First-principles data

cubic NaLaSn2O6 [#225]
functional: PBEsol
average volume per atom: 13.5 Å^3/atom

B2 PdAl [Pm-3m]
functional: rSCAN
average volume per atom: 14.2 Å^3/atom

PbGeSi4 [Imm2]
functional: PET-MAD-S 1.6 (machine-learned potential)
average volume per atom: 23.7 Å^3/atom

tetragonal TiSi4C5 [#119]
functional: GFN1-xTB (tight binding)
average volume per atom: 11.3 Å^3/atom

tetragonal Ba2SrTi3O9 [#123], ε_[001] = -0.5%, uniaxial
functional: MACE-MPA-0 (machine-learned potential)
average volume per atom: 12.8 Å^3/atom

PbHgSTe [P3m1]
functional: PET-OMat-S (machine-learned potential)
average volume per atom: 35.9 Å^3/atom

Cd4Se3Te [P3m1]
functional: PBEsol
average volume per atom: 29.7 Å^3/atom

CsCl-type RuSi, at p = 12 GPa
functional: PBEsol
average volume per atom: 11.9 Å^3/atom

monoclinic Zr2GeSi3 [#5]
functional: PBEsol
average volume per atom: 16.6 Å^3/atom

monoclinic Hf2ZrS6 [#12], -0.5% equibiaxial strain in (001)
functional: PET-OMAD-S+D3(BJ) (machine-learned potential)
average volume per atom: 20.2 Å^3/atom

rhombohedral Sc4RuZnGa2 [#166], ε_[0001] = -2.25%, uniaxial
functional: PBEsol
average volume per atom: 17.2 Å^3/atom

cubic BaSrHfTiO6 [#216], -0.8% equibiaxial strain in (001)
functional: PBEsol
average volume per atom: 13.0 Å^3/atom

WMo7 [P2/m], +1.6% biaxial strain in the (100) plane
functional: EAM (force field)
average volume per atom: 16.0 Å^3/atom

ZrS2 [I41/amd]
functional: MACE-MPA-0 (machine-learned potential)
average volume per atom: 24.0 Å^3/atom

tetragonal HfTiZr2O8 [#111], ε_[001] = -2%, uniaxial
functional: PET-OMAD-S (machine-learned potential)
average volume per atom: 10.6 Å^3/atom

tetragonal Ca2AlTaO6 [#123]
functional: PBEsol
average volume per atom: 11.5 Å^3/atom

hexagonal CoVTe4 [#187]
functional: rev-vdW-DF2
average volume per atom: 24.2 Å^3/atom

tetragonal RuNiAl3 [#107]
functional: PBE
average volume per atom: 13.4 Å^3/atom

orthorhombic RhCu [#65]
functional: LDA
average volume per atom: 12.5 Å^3/atom

tetragonal GeBiSbSe4 [#119], at p = 2 GPa
functional: PET-MAD-S 1.6 (machine-learned potential)
average volume per atom: 26.2 Å^3/atom

ZrTi3O8 [Cm], +2.4% biaxial strain in the (100) plane
functional: PET-OMat-S (machine-learned potential)
average volume per atom: 13.3 Å^3/atom

Cu2Se [F-43m]
functional: PET-MAD-S 1.6 (machine-learned potential)
average volume per atom: 15.8 Å^3/atom
measured: volume 16.60 Å³/atom (diffraction)

rhombohedral ScTiGa2O6 [#146]
functional: SevenNet-l3i5 (machine-learned potential)
average volume per atom: 10.8 Å^3/atom

rhombohedral LuAl3O6 [#148]
functional: SevenNet-l3i5+D3(BJ) (machine-learned potential)
average volume per atom: 9.7 Å^3/atom

monoclinic MoPtS4 [#12]
functional: GFN1-xTB (tight binding)
remark: doubtful: it relaxed to a cell whose proportions differ from the given one's by over 8%
average volume per atom: 17.4 Å^3/atom

cubic perovskite KPbBr3 [#221]
functional: SCAN
average volume per atom: 40.9 Å^3/atom

rhombohedral Li2CoMn3O8 [#160], +0.5% equibiaxial strain in (0001)
functional: PBEsol
average volume per atom: 9.5 Å^3/atom

rock-salt SnTe [Fm-3m]
functional: LDA
average volume per atom: 30.7 Å^3/atom
measured: volume 31.45 Å³/atom (diffraction)

tetragonal In4PAsSb2 [#82], +0.75% equibiaxial strain in (001)
functional: LDA
average volume per atom: 29.8 Å^3/atom

AuAlI4 [R-3m]
functional: PBE+D3(BJ)
average volume per atom: 31.0 Å^3/atom

Ti6Ni7Ga16 [Fm-3m], at 3 GPa
functional: PET-OMat-S (machine-learned potential)
average volume per atom: 14.1 Å^3/atom

Al2Ga2SbAs3 [Pm]
functional: PET-OMAD-S (machine-learned potential)
average volume per atom: 24.2 Å^3/atom